hybrid DFT (HSE06) run on Co₂NiCuAl₄ (space group Pmm2, #25) finished: volume per atom = 11.7 Å^3/atom
PBE+U run on CoRuCrO₄ (space group Imma, #74) finished: volume per atom = 10.9 Å^3/atom
DFT-PBEsol run on TiNiCo₂ (space group P4/mmm, #123) finished: volume per atom = 11.1 Å^3/atom
r2SCAN+D3(BJ) run on C10H12N2 (space group Cc), at 1.5 GPa finished: volume per atom = 7.9 Å^3/atom; vs measured: C10H12N2 (Cc) at ambient pressure: volume 8.86 Å³/atom (100 K, diffraction)
DFT-PBEsol run on Pt₂Ni (space group Immm, #71), AFM stacking of FM (001) layers finished: volume per atom = 13.6 Å^3/atom
DFT-PBEsol run on HfCuF₆ (space group R-3, #148) finished: volume per atom = 14.7 Å^3/atom
hybrid DFT (HSE06) run on La₁₂PdAuIn₄ (space group P-62m, #189) finished: volume per atom = 32.4 Å^3/atom
BEEF-vdW run on Y₁₂AlSn₃ (space group P4/mmm, #123) finished: volume per atom = 28.0 Å^3/atom
DFT (LDA) run on In₄Cd₃ (space group R-3m, #166) (remark: doubtful: it relaxed to a cell whose proportions differ from the given one's by over 8%) finished: volume per atom = 23.1 Å^3/atom
DFT-PBEsol run on SrLaFeSnO₆ (space group Pc, #7) (remark: not the ground state) finished: volume per atom = 12.7 Å^3/atom
r2SCAN+rVV10 run on ZrMo2SnSe8 (space group P2/m), at 2 GPa finished: volume per atom = 22.2 Å^3/atom
DFT-PBEsol run on NdNi4Cu (space group Cmmm) finished: volume per atom = 13.5 Å^3/atom
PET-OMat-S (machine-learned potential) run on Ga₃B₂SbN₃As₃ (space group P31m, #157), under 4.5 GPa finished: volume per atom = 14.6 Å^3/atom
DFT (r2SCAN) run on FeGa4 (space group P4/mmm) (remark: doubtful) finished: volume per atom = 17.0 Å^3/atom
r2SCAN+SOC run on Ti3MoPb2 (space group Cmmm) finished: volume per atom = 18.5 Å^3/atom
DFT-PBEsol run on Mg₂Pb₂SnSe₅ (space group I4/mmm, #139), under 8 GPa finished: volume per atom = 22.4 Å^3/atom
rVV10 run on Ir2CoPt (space group P4mm), spins parallel finished: volume per atom = 14.3 Å^3/atom
DFT-PBEsol run on Hf2CoIn (space group P4/mmm), no spin finished: volume per atom = 18.0 Å^3/atom
DFT-PBEsol run on TiMoMn₄ (space group F-43m, #216), (001)-plane biaxial strain: -0.8% finished: volume per atom = 12.1 Å^3/atom
DFT-PBEsol run on MgB2SiN4 (space group I-42m) finished: volume per atom = 8.1 Å^3/atom
r2SCAN+rVV10 run on Ti2NbMoS8 (space group Pmm2), -1% uniaxial strain along [100] finished: volume per atom = 19.0 Å^3/atom
DFT-PBEsol run on Fe₂Pd₆Au (space group Fmmm, #69), AFM stacking of FM (010) layers finished: volume per atom = 14.3 Å^3/atom
DFT (LDA) run on ordered Sc₂Te₀.₅Se₂.₅ (space group C2, #5) finished: volume per atom = 23.7 Å^3/atom
N12 run on TaMo₃Ru₁₀Co₂ (space group I4/mmm, #139), under 7.5 GPa finished: volume per atom = 13.3 Å^3/atom